[rev-vdW-DF2] SSe5 (space group No. 1): computed smallest direct gap = 0.734 eV
[LDA (VWN)] B2NP (space group No. 164): DOS near E_F (about ±0.2 eV) = 0.288 states/eV per atom, Fermi-surface average of v_F = 9.678 10⁵ m/s
[HSE06] herzenbergite (stannous sulfide), +1% [001] uniaxial strain, lateral dimensions fixed: computed smallest direct gap = 1.464 eV; vs experiment: unstrained SnS (orthorhombic, Pnma): smallest direct gap 1.3 eV (approximate)
[GW (G0W0 from PBE)] Al4SSeTe2 (space group No. 156): computed bandgap energy = 1.7 eV
[mBJ] Al2LaLuO6 (space group No. 6) (remark: doubtful): reciprocal of the direction-averaged inverse hole effective mass = 2.012 m₀
[PBEsol] Al5As4InP2 (space group No. 25), +2.4% (010) biaxial strain: m_e* = 0.31 m₀
[PBEsol] CaHfO2S (space group No. 123): modulus of rigidity (Hill average) = 70.58 GPa, VRH Young's modulus = 179.1 GPa, C11 = 363.6 GPa, C12 = 78.81 GPa, C13 = 34.41 GPa
[PBEsol] AuCu2In (space group No. 216), external pressure of 4 GPa: a-axis lattice constant = 6.198 Å, ρ = 12.24 g/cc, ⟨d_NN⟩ = 2.684 Å, shortest In–neighbor distance in the first coordination shell = 2.684 Å, maximum first-shell bond length around indium = 2.684 Å, dilatation ΔV/V = -2.710 %
[revPBE] MoSSe, 2D slab: average two-dimensional elastic modulus E_2D = 109.1 N/m
[revPBE] PtCoO2 (space group R-3m) (remark: doubtful): DOS near E_F (about ±0.2 eV) = 0.157 states/eV per atom, Fermi-surface average of v_F = 6.437 10⁵ m/s
[revPBE] Ga2Se2Te, 2D slab: DOS near E_F (about ±0.2 eV) = 0.286 states/eV per atom
[PBE] Hf2O8SiSn (space group No. 119), -2% (100) biaxial strain: m_e* = 0.56 m₀
[MACE-MPA-0 (machine-learned potential)] CuGeIn2O6 (space group No. 187) (remark: without LO-TO splitting): highest-frequency Γ mode without LO–TO splitting = 689 1/cm
[PBEsol] GeMoSi3W (space group No. 38): a-axis lattice constant = 4.562 Å, b-axis length = 4.561 Å, cell length c = 7.908 Å, ρ = 8.812 g/cc, ⟨d_NN⟩ = 2.603 Å, shortest Si–neighbor distance in the first coordination shell = 2.580 Å
[PBE] tetragonal lead(II) titanate (remark: doubtful): m_e* = 0.77 m₀
[PBEsol0] germanium(II) sulfide (GeS) (space group No. 160), uniaxially strained by +1% along [0001] (remark: doubtful: the step to a band edge, which was taken from another method's bands, may not hold here): computed smallest direct gap = 0.858 eV; vs experiment: unstrained GeS (Pnma): smallest direct gap 1.6 eV (single crystal, room-temperature absorption)
[LDA] Ba2O6SnTi (space group No. 123): atomic volume = 13 Å³ per atom
[GFN1-xTB (tight binding)] CN2Ti3 (space group No. 164), -0.8% (0001) biaxial strain: strain energy = 1.322 meV atom⁻¹, mean in-plane stress (negative in compression) = -3.563 GPa
[PBE] AuCoTe4 (space group No. 14) (remark: doubtful: it includes the strain energy of another functional's geometry): ΔH_f = -0.1 eV atom⁻¹
[r2SCAN] Al8As3P2Sb3 (space group No. 156), uniaxially strained by -2.4% along [0001]: a-axis lattice constant = 4.118 Å, cell length c = 26.42 Å, ρ = 3.714 g/cc, ⟨d_NN⟩ = 2.460 Å, shortest Al–neighbor distance in the first coordination shell = 2.351 Å, maximum first-shell bond length around aluminum = 2.633 Å
[Tersoff (force field)] 4H-germanium, -1.2% (0001) biaxial strain (remark: without LO-TO splitting): highest-frequency Γ mode without LO–TO splitting = 341 1/cm; vs experiment: unstrained Ge (diamond, Fd-3m): highest zone-centre phonon 300.7 cm⁻¹ (single crystal, 298 K, Raman scattering)
[PBE] BePS4Sc3 (space group No. 215): atomic volume = 20 Å³ per atom
[PET-OMat-S (machine-learned potential)] TaNbP2 (space group Cm): atomic volume = 16 Å³ per atom
[PBEsol] BiSbSe2Te, 2D slab, +4% uniaxial strain along the shortest lattice vector, other dimensions fixed: IP = 5.7 eV